HSE06 hybrid DFT gives hexagonal Sn3BaO4 in P-62c a theoretical direct band gap of 2.57 eV and a theoretical fundamental gap including spin–orbit effects of 2.56 eV.
HSE06 hybrid DFT gives orthorhombic SnAg2TeSe2 in Cmc2_1 a theoretical direct band gap of 0.75 eV.
HSE06 hybrid DFT gives monoclinic OsAu8Cs8I15Br8 in Cm a theoretical direct band gap of 0.64 eV.
HSE06 hybrid DFT gives tetragonal GaZn2CuTe4 in I-42m a theoretical direct band gap of 1.75 eV and a theoretical fundamental gap including spin–orbit effects of 1.49 eV.
HSE06 hybrid DFT predicts that orthorhombic GeAsSe in Pnna has a theoretical direct band gap of 2.37 eV and a theoretical fundamental gap including spin–orbit effects of 2.24 eV.
HSE06 hybrid DFT gives SrAg2SiS4 in I222 a theoretical direct band gap of 2.09 eV and a theoretical fundamental gap including spin–orbit effects of 1.69 eV. In the lab, SrAg2SiS4 (tetragonal, I-42m) shows a band gap of 2.08 eV.
HSE06 hybrid DFT gives tetragonal SnGa4Sb2Te in I-4 a theoretical direct band gap of 0.60 eV and a theoretical fundamental gap including spin–orbit effects of 0.38 eV.
HSE06 hybrid DFT predicts that As2OS2 in P4/nmm has a theoretical direct band gap of 0.16 eV.
HSE06 hybrid DFT gives triclinic Tl2CN2 in P-1 a theoretical direct band gap of 2.47 eV.
HSE06 hybrid DFT gives rhombohedral HfCaN2 in R-3m a theoretical direct band gap of 2.34 eV and a theoretical fundamental gap including spin–orbit effects of 1.40 eV.
r2SCAN meta-GGA predicts that cubic MoCoBa2O6 in Fm-3m has a theoretical direct band gap of 1.15 eV.
HSE06 hybrid DFT gives tetragonal ordered InSb0.5P0.5 in I-42d a theoretical direct band gap of 0.68 eV.
HSE06 hybrid DFT predicts that Zn2GeO4 in P4122 has a theoretical direct band gap of 3.76 eV and a theoretical fundamental gap including spin–orbit effects of 3.74 eV. Experimentally, Zn2GeO4 (R-3) has a band gap of 4.9 eV (300 K) and a band gap of 4.68 eV.
HSE06 hybrid DFT gives chalcostibite CuSbS2 in Pnma a theoretical direct band gap of 1.67 eV. In experiments on it, the smallest direct gap is 1.6 eV (300 K, optical absorption).
HSE06 hybrid DFT predicts that hexagonal SmCsO2 in P6_3/mmc (remark: 4f levels left out) has a theoretical direct band gap of 4.36 eV and a theoretical fundamental gap including spin–orbit effects of 4.22 eV.
HSE06 hybrid DFT gives monoclinic In4CdSb4Se in Cm a theoretical direct band gap of 0.45 eV and a theoretical fundamental gap including spin–orbit effects of 0.25 eV.
HSE06 hybrid DFT gives Cu2HgSiTe2S2 in C2 a theoretical direct band gap of 1.01 eV.
HSE06+D3 predicts that monoclinic Zn2Cd2Te3Se in C2 has a theoretical direct band gap of 1.86 eV, a theoretical fundamental gap including spin–orbit effects of 1.62 eV, a ρ of 5.88 g/cc and a decomposition energy (negative if stable) of 22 meV/atom.
HSE06 hybrid DFT predicts that InGaTe3 in Cc has a theoretical direct band gap of 1.42 eV and a theoretical fundamental gap including spin–orbit effects of 1.17 eV.
HSE06 hybrid DFT predicts that orthorhombic YSe2 in Immm has a theoretical direct band gap of 1.49 eV and a theoretical fundamental gap including spin–orbit effects of 0.88 eV.
HSE06 hybrid DFT gives monoclinic Gd2Cs2Sb2Se9 in C2/m a theoretical direct band gap of 1.70 eV.
HSE06 hybrid DFT gives tetragonal ThOS in P4/nmm a theoretical direct band gap of 2.05 eV. Measurements on ThOS (P4/nmm) find an optical gap of 2.22 eV (at an unstated temperature, by optical absorption, on a single crystal).
HSE06 hybrid DFT gives γ-Sn3N4 a theoretical direct band gap of 1.71 eV and a theoretical fundamental gap including spin–orbit effects of 1.71 eV. In experiments on it, the band gap is 1.6 eV (γ, spinel, direct, approximate) and the band gap is 1.55 eV (γ, spinel).
HSE06 hybrid DFT predicts that rhombohedral Be2PbK2F8 in R-3m has a theoretical direct band gap of 7.21 eV.